Computed values

- (0001)-oriented BiNa3 surface [P-3c1], t_film = 14.4 Å: HSE12s+SOC (remark: doubtful: the gap is so narrow that the bands may be crossed or inverted) calculated band gap 0.04 eV [measured: BiNa3 (6-layer polytype, P63/mmc): band gap 0.07 eV (film, 3 layers, 4.5 K, scanning tunnelling spectroscopy)]
- Ti3Cu4Si2 [P-62m]: HSE06 calculated band gap 0.00 eV